First-principles data

| compound | symmetry | case | functional | remark | result | experiment |
|---|---|---|---|---|---|---|
| monoclinic AuCu₃In₄ | P2/m | - | PET-OMAD-S (machine-learned potential) | - | lowest zone-center optical phonon frequency (negative if imaginary) 34.47 cm-1 | - |
| orthorhombic ordered SnS₀.₇₅Se₀.₂₅ | Imm2 | -3% strain along [100], no Poisson relaxation | LDA | - | energy relative to the unstrained structure 7.108 meV per atom; uniaxial stress (+ tensile, − compressive) -3.277 GPa | - |
| orthorhombic Mg₇S₃Se₂Te₂ | Imm2 | - | SevenNet-l3i5 (machine-learned potential) | - | ΔEf -1.19 eV/atom | - |
| tetragonal N₂NbZr | P4/mmm | under uniaxial strain of -2% in the [110] direction | PBE | - | lowest zone-center optical phonon frequency (negative if imaginary) 115.6 cm-1 | - |
| tetragonal ordered Hf₀.₇₅Zr₀.₂₅O₂ | P4/mmm | - | MACE-MPA-0 (machine-learned potential) | - | atomic volume 11.0 Å^3/atom | - |
| tetragonal Cu₃Fe | P4/mmm | (001) in-plane biaxial strain of +2.4%, no out-of-plane cell relaxation | PBEsol | - | average nearest-neighbor distance 2.558 Å; shortest bond length from Fe to its first coordination sphere 2.558 Å; longest Fe–neighbour distance in the first coordination sphere 2.579 Å | - |
| Rb4PtPdF12 | R-3m | - | HSE06@PBE | - | calculated smallest valence-to-conduction band gap at the same k-point 3.752 eV | - |
| trigonal HfSe₄W | P3m1 | - | rev-vdW-DF2 | - | N(E) within ~0.2 eV of EF 0.303 states/eV per atom | - |
| trigonal Mo₂Se₇TeW₂ | P3m1 | - | GLLB-SC | - | electron effective mass m* 0.53 m_0 | - |
| monoclinic HfSi₈Ti₃Zr₄ | Pm | - | PBE | - | atomic volume 16.7 Å^3/atom | - |
| orthorhombic O₃PbZr | Amm2 | (001) biaxial strain, ε = -1.2% | PET-MAD-S 1.6 (machine-learned potential) | - | atomic volume 14.4 Å^3/atom | unstrained O3PbZr (Amm2): volume 14.36 Å³/atom (diffraction) |
| rhombohedral BInNP | R3m | - | PET-OMat-S (machine-learned potential) | without LO-TO splitting | highest Γ-point phonon frequency 947 cm-1 | - |